HSE06 predicts that 2H beta-GaSe has a calculated energy band gap of 1.81 eV. In experiments on GaSe (P63/mmc), the band gap is 2.0 eV.

HSE06 gives AlBeMgSi2P5 (P1, no. 1) a calculated energy band gap of 2.27 eV.

HSE06 predicts that SnCaRb2O4 (Pbcm, no. 57) has a calculated energy band gap of 4.32 eV.

HSE06 predicts that MgCuO2 (Cmme, no. 67) has a calculated energy band gap of 3.05 eV.

HSE06 gives NaScSnN2 (P63mc) a calculated energy band gap of 1.75 eV.

an optimally tuned hybrid with spin-orbit coupling predicts that Zn5S3F4 (C2221) has a calculated energy band gap of 4.62 eV.

HSE06 predicts that Cs3(PF6)Te (P4/mbm) has a calculated energy band gap of 2.44 eV.

DD-RSH-CAM with spin-orbit coupling gives chalcopyrite AlCuS2 a calculated energy band gap of 3.94 eV. When it is measured, the band gap is 3.5 eV (optical absorption and thermoreflectance).

HSE06 predicts that AlSi12C12NH (P3m1) has a calculated energy band gap of 1.32 eV.

DD-RSH-CAM with spin-orbit coupling predicts that BiAgS2 (Fd-3m, no. 227) has a calculated energy band gap of 0.97 eV. As measured, BiAgS2 (phase not stated) has a band gap of 0.9 eV (reflectivity).

r2SCAN gives Ca3GaAs3 (Pnma) a calculated energy band gap of 0.74 eV.

r2SCAN gives YNaP2S6 (P-1, no. 2) a calculated energy band gap of 2.92 eV.

HSE06 predicts that TaGaCa2O6 (P21/c, no. 14) has a calculated energy band gap of 6.08 eV.

r2SCAN gives Hf3GeO8 (I-42m) a calculated energy band gap of 4.91 eV.

r2SCAN predicts that CsPtGa4Si2 (P4/mmm) has a calculated energy band gap of 0.00 eV.

HSE06 gives Tl2O3 (Ia-3) (no spin) a calculated energy band gap of 0.29 eV. When Tl2O3 (avicennite, Ia-3) is measured, the band gap is 1.6 eV.